First-principles data

| compound | space group | case | theory | volume [Å^3/atom] | experiment |
|---|---|---|---|---|---|
| HfN4Si2 | R3m | - | PET-MAD-S 1.6 (machine-learned potential) | 10.0 | - |
| Bi2Te | P-3m1 | - | GFN1-xTB (tight binding) | 31.5 | - |
| Mn3Co4 | R-3m | -1% biaxial strain in the (0001) plane | PET-OMat-S (machine-learned potential) | 10.1 | - |
| Al2BiLaO6 | R32 | - | DFT-PBE | 11.1 | - |
| ZrPb3C4 | Pm | at 3 GPa | DFT-PBEsol | 16.1 | - |
| VPtS4 | P2/m | - | PBE+D3(BJ) | 17.4 | - |
| ordered PbSe0.2Te0.8 | C2/m | - | DFT-PBE | 34.3 | - |
| InGaAsSb | R3m | +1% biaxial strain in the (0001) plane | PET-OMat-S (machine-learned potential) | 30.6 | - |
| Bi2O2Se | I4/mmm | uniaxial [001] strain of -2.4% | PBE+D3(BJ) | 18.2 | unstrained Bi2O2Se (I4/mmm): volume 18.49 Å³/atom (diffraction) |
| Fe5Co3B4 | Cm | -0.8% biaxial strain in the (010) plane | MACE-MPA-0 (machine-learned potential) | 8.8 | - |
| WMoO6 | P21/m | - | rev-vdW-DF2 | 12.7 | - |
| As3RbZn4 | P4/mmm | uniaxial [110] strain of +1.6% | CHGNet 0.3.0+D3(BJ) (machine-learned potential) | 21.6 | unstrained As3RbZn4 (P4/mmm): volume 22.52 Å³/atom (200 K, diffraction) |